When cubic CdGa2S4 (cadmium gallium sulfide) (Fd-3m) is calculated with DFT-PBEsol, the theoretical electronic band gap is 1.39 eV. In experiments on CdGa2S4 (I-4), the band gap is 3.44 eV (single crystal, photoelectric measurements).
When tetragonal hafnium dioxide (+1.5% biaxial strain in the (001) plane) is calculated with DFT (LDA), the theoretical electronic band gap is 4.14 eV. As measured, unstrained HfO2 (phase not stated) has a band gap of 5.68 eV.
We ran TPSS on monoclinic ordered Mo0.375W0.625N (C2/m) (+2.4% uniaxial strain along [001], other dimensions held) and found that its theoretical electronic band gap is 0.00 eV.
We ran DFT-PBEsol on monoclinic ZrGeSi2O8 (C2/m) (+1.6% biaxial strain in the (001) plane) and found that its theoretical electronic band gap is 2.90 eV.
We ran DFT-PBEsol on monoclinic Pd2PtTiGe2 (P2/m) and found that its theoretical electronic band gap is 0.00 eV.
We ran HSE03 on an atomically thin sheet of Bi2BaTe4 and found that its theoretical electronic band gap is 1.53 eV.
When hexagonal MoSSe (P63mc) (+2.4% biaxial strain in the (0001) plane) is calculated with GFN1-xTB (tight binding) (remark: doubtful: it relaxed to a cell whose proportions differ from the given one's by over 8%), the theoretical electronic band gap is 0.80 eV. When MoSSe (P3m1) is measured, the optical gap is 1.68 eV (film, 1 layer, photoluminescence).
When rhombohedral MoZrNa2O6 (R3) is calculated with DFT-PBE, the theoretical electronic band gap is 2.07 eV.
When AlB5N6 (P-62m) (at 1.5 GPa) is calculated with DFT (LDA), the theoretical electronic band gap is 3.73 eV.
We ran PBE+D2 on ideal β-cristobalite germanium oxide and found that its theoretical electronic band gap is 2.62 eV. Experiment gives GeO2 (amorphous) an optical gap of 5.63 eV.
When orthorhombic Zn4S2SeTe (Pmm2) (-2% biaxial strain in the (010) plane) is calculated with HSE06@PBE, the theoretical electronic band gap is 2.07 eV.
We ran HSE06@PBE on orthorhombic Hg2TeO3 (mercurous tellurite) (Pma2) (at 1 GPa) (remark: doubtful: the step to a band edge, which was taken from another method's bands, may not hold here) and found that its theoretical electronic band gap is 2.70 eV.